Simulation summary

GFN1-xTB (tight binding) gives titanium triselenide (space group Cmcm, orthorhombic) (+2.4% isotropic strain within the (010) plane) an average volume per atom of 19 Å^3/atom.
rev-vdW-DF2 gives As1 Te2 (space group C2/m, monoclinic) (uniaxially strained by -3% along [100]) an average volume per atom of 31 Å^3/atom.
r²SCAN+rVV10 gives S3 Se3 Sn2 Zr1 (space group R3, rhombohedral) an average volume per atom of 25 Å^3/atom.
r²SCAN predicts that Co1 Ge1 Ir1 Mn1 (space group F-43m, cubic) has an average volume per atom of 13 Å^3/atom.
PET-OMAD-S (machine-learned potential) predicts that Al1 C2 Hf7 N2 (space group Pmm2, orthorhombic) (+3% isotropic strain within the (001) plane) has an average volume per atom of 16 Å^3/atom.
HSE06 gives Au5 Ta1 (space group Cmmm, orthorhombic) an average volume per atom of 18 Å^3/atom.
HSE06+D3 predicts that chlorine azide (space group Cmc2_1, orthorhombic) (at a pressure of 2 GPa) has an average volume per atom of 16 Å^3/atom.
HSE06 predicts that Ag1 Cs1 O1 (space group I4/mmm, tetragonal) has an average volume per atom of 28 Å^3/atom. Experimentally, it has a volume of 26.96 Å³/atom (diffraction).
PET-OMat-S+D3(BJ) (machine-learned potential) predicts that Cd2 Se3 Sn2 Te1 (space group C2/m, monoclinic) has an average volume per atom of 26 Å^3/atom.
PBEsol predicts that Ta6Pd7 (space group R-3m) has an average volume per atom of 16 Å^3/atom.
PET-OMat-S (machine-learned potential) gives Sc4Pd2AgIn (space group R-3m) (+1% biaxial strain in the (11-20) plane) an average volume per atom of 20 Å^3/atom.
r²SCAN predicts that rock-salt indium phosphide (space group Fm-3m, cubic) (uniaxially strained by +0.8% along [110]) has an average volume per atom of 21 Å^3/atom. Experiment gives unstrained InP (F-43m) a volume of 25.41 Å³/atom (diffraction).